Simulation summary

Compound	Space group	Case	experimental value	Method	Remark	ω_max(Γ) [cm^-1]
TaAu₆Al	P4/mmm	at the lattice parameters of TaPt₆Al	-	EAM (force field)	without LO-TO splitting	268
Ni₄Zn₃Al	I4/mmm	7.5 GPa	-	SevenNet-0 (machine-learned potential)	without LO-TO splitting	321
Sr2SiO4	P21/m	-	-	r²SCAN	without LO-TO splitting	921
SrCu₂GaSn	Imm2	at the lattice parameters of SrAg₂GaSn	-	r²SCAN	without LO-TO splitting	157
CaAgZn₂	R3m	-	-	HSE	without LO-TO splitting	184
ordered Ga₀.₆₂₅Al₀.₃₇₅Sb₀.₅As₀.₅	Amm2	-	-	GGA-PBEsol	without LO-TO splitting	341
Tl₃SbS₃	R3m	-	highest zone-centre phonon = 326 cm⁻¹ (powder, 77 K, infrared absorption)	GGA-PBEsol	without LO-TO splitting	303
BaLa₂ZnS₅	I4/mcm	-	-	r²SCAN	without LO-TO splitting	372
ScAgCd2	Fm-3m	+1.6% biaxial strain in the (111) plane, other dimensions held	-	SevenNet-l3i5 (machine-learned potential)	without LO-TO splitting	154
SnHfO₄	Pmn2₁	-	-	GGA-PBEsol	without LO-TO splitting	769
NaIn₂GaCl₄	P2/m	-	-	GGA-PBEsol	without LO-TO splitting	162
HfRhPtAu	Pmmm	-	-	r²SCAN	without LO-TO splitting	193